Computed values

At the DFT-PBE level, MoN (P6_3/mmc) shows a DOS near E_F (about ±0.4 eV) of 0.424 states/eV per atom. According to DFT-PBEsol, the V_{Si}^{×} defect (next to 3 Ge and 1 Si) in Si4Ge3Sn (P3m1) (32-atom simulation cell) has a DOS near E_F (about ±0.4 eV) of 0.169 states/eV per atom. According to HSE06@PBE, the (100) Ga2LiNaTe4 surface (I-4) (d_slab = 6.8 Å) has an ionization potential of 5.56 eV. At the DFT-PBE level, the V_{P}^{×} defect (site 4 of 6) in AlGa2P3 (P3m1) (36-site supercell, all Δμ = 0 relative to the elemental phases) shows an E_form of 3.31 eV. At the GLLB-SC level, a 2D slab of BN (P-6m2) (N = 2 layers) shows a calculated E_g (direct) of 7.707 eV. Experimentally, BN (hexagonal (layered), P63/mmc) has a smallest direct gap of 6.42 eV (film, 300 K, photocurrent excitation spectroscopy). At the HSE06@PBE level, the (010) orthorhombic BaCl2 surface (Pnma) (d_slab = 4.7 Å) shows an ionization potential of 8.87 eV. At the DFT (LDA) level, Nb2SbO7F (Amm2) (remark: doubtful) shows a directional harmonic mean hole mass ⟨1/m_h*⟩⁻¹ of 1.739 m_0. According to DFT-PBEsol, the (010) MoW5 surface (Cmmm) (d_slab = 4.5 Å) has an E_vac − E_F of 4.65 eV. According to DFT-PBE, the Cu_{Si} defect (site 1 of 5) in Ni2Co2Si7Ge (Fmm2) (1 out of 14) has an energy of substitution of 1.04 eV. At the DFT (LDA) level, Ag2Mg (Immm) shows a formation energy from the elements of -0.20 eV atom⁻¹. At the rev-vdW-DF2 level, a sheet of GeBiSbTe4 (P2/m) (1 layer) shows a formation energy from the elements of -0.10 eV atom⁻¹. At the r2SCAN+D3(BJ) level, the P_{S} defect in PtPdSTe (R3m) (1 out of 7) shows a DOS near E_F (about ±0.4 eV) of 0.439 states/eV per atom.